PBE+D3(BJ) predicts that rhombohedral H2TaVS6 in R3 has a volume of 15.1 Å³/atom.
GGA-PBE predicts that Y4MnFe3Si4 in P-4m2 has a volume of 18.0 Å³/atom.
MACE-MPA-0 (machine-learned potential) gives orthorhombic Ta2NbSi6 in C222 a volume of 14.5 Å³/atom.
PET-MAD-S 1.6 (machine-learned potential) gives tetragonal Al2Au in I4/mcm (at 9 gigapascals) a volume of 16.2 Å³/atom. Experimentally, Al2Au (Fm-3m) at ambient pressure has a volume of 18.00 Å³/atom (diffraction).
GGA-PBE gives anti-CdI2-type Ti2O in P-3m1 (at 4 gigapascals) a volume of 12.1 Å³/atom.
rVV10 predicts that orthorhombic ordered W0.5Mo0.5O3 in Amm2 has a volume of 12.8 Å³/atom.
DFT-LDA predicts that wurtzite Si0.5Ge0.5 in P63mc has a volume of 20.9 Å³/atom.
PBE+U predicts that monoclinic LiCoTi2F11 in C2/m has a volume of 12.5 Å³/atom.
GGA-PBE gives tetragonal Li2SrSnS4 in I-42m (under uniaxial strain of -1.2% in the [100] direction) a volume of 22.7 Å³/atom. Experiment gives unstrained Li2SrSnS4 (I-42m) a volume of 21.94 Å³/atom (296 K, diffraction).
revPBE predicts that SnTiC2 in R-3m has a volume of 12.1 Å³/atom.
r2SCAN+rVV10 gives rhombohedral GeBi2Te4 in R-3m a volume of 32.7 Å³/atom. In the lab, GeBi2Te4 (R-3m) shows a volume of 29.61 Å³/atom (diffraction).
DFT-LDA predicts that trigonal Sn4Ge7Si in P3m1 ((0001) biaxial strain, ε = +1.6%) has a volume of 26.1 Å³/atom.
vdW-DF2 predicts that orthorhombic TaTi7Si8 in Pmmm has a volume of 15.9 Å³/atom.
GGA-PBEsol predicts that orthorhombic SnPbZrNbO6 in Imm2 has a volume of 13.9 Å³/atom.
GGA-PBEsol gives monoclinic ordered In0.4Sc0.6N in C2/m a volume of 11.8 Å³/atom.
PET-OMAD-S (machine-learned potential) gives rhombohedral AuZn3 in R-3m a volume of 15.0 Å³/atom. In the lab, AuZn3 (Pm-3n) shows a volume of 15.43 Å³/atom (diffraction).
optB88-vdW predicts that CdI2-type PdTe2 has a volume of 26.2 Å³/atom. When it is measured, the volume is 23.90 Å³/atom (113 K, diffraction).
PBE+D3(BJ) gives orthorhombic ordered W0.75Mo0.25Se2 in Imm2 ((010) biaxial strain, ε = -0.75%) a volume of 19.6 Å³/atom.
DFT-LDA gives trigonal Ge2Ga2Te5 in P-3m1 a volume of 25.8 Å³/atom.
GGA-PBEsol predicts that tetragonal Ba2TiSnO6 in P4/mmm has a volume of 13.3 Å³/atom.
PBE+D3(BJ) gives trigonal TiReS3Te in P3m1 a volume of 19.7 Å³/atom.
GGA-PBEsol gives monoclinic Sn2ZnO3 in C2/m ((001) biaxial strain, ε = +2%) a volume of 16.6 Å³/atom.
PET-OMat-S (machine-learned potential) gives γ-TiCu ((110) biaxial strain, ε = +0.75%) a volume of 14.5 Å³/atom. Experiment gives unstrained TiCu (P4/nmm) a volume of 14.22 Å³/atom (diffraction).
GGA-PBEsol predicts that cubic NaIn3 in Pm-3m has a volume of 24.7 Å³/atom.